Simulation summary

GaPdY in No. 62; SOGGA; D(E) averaged from about 0.4 eV below to about 0.4 eV above EF: 0.616 states/eV per atom
ordered ZnTe0.5S0.5 in No. 115; r2SCAN+rVV10; theoretical E_gap: 1.40 eV [experiment: ZnTe0.5S0.5 (alloy): band gap = 2.36 eV]
magnesium orthogermanate (Mg2GeO4) in No. 55; PBEsol (remark: doubtful: this method may have relaxed the cell to another structure than the given one); cell volume per atom: 9.5 Å³ per atom [experiment: Mg2GeO4 (Fd-3m): volume = 10.01 Å³/atom (diffraction)]
InZn2NaS4 in No. 8; PBEsol (remark: doubtful); average ε∞: 5.695; direction-averaged n(0): 2.386
Mg2Rb4IClBr6 in No. 12; r²SCAN; average electron effective mass: 0.37 m₀
In3N2P in No. 146, Ge-for-In substitution (site 3 of 4), 1 out of 12; mTASK; theoretical E_gap (HOMO-LUMO): 0.000 eV
GaMoO4F in P4/nmm, (100) surface, 10.2 Å film; SevenNet-l3i5+D3(BJ) (machine-learned potential); E_surf: 0.51 J m-2
AlSeO4F in No. 2, neutral Al vacancy (site 1 of 2), vs. pure elements, 28 atoms/cell; r2SCAN+D3(BJ); defect formation energy: 15.47 eV